DFT (PBEsol) run on orthorhombic NiPt2Co [Pmmm], (100)-plane biaxial strain: +3% finished: volume = 13.4 Å³/atom
CHGNet 0.3.0+D3(BJ) (machine-learned potential) run on FeSi-type RuSi [P213] finished: volume = 12.6 Å³/atom
r2SCAN meta-GGA run on Al3NPAs [P3m1], -1% biaxial strain in the (0001) plane finished: volume = 17.3 Å³/atom
bond-order (force field) run on zinc-blende gallium arsenide [F-43m], (110)-plane biaxial strain: +2.4% finished: volume = 23.4 Å³/atom [expt.: unstrained GaAs (F-43m): volume 22.59 Å³/atom (diffraction)]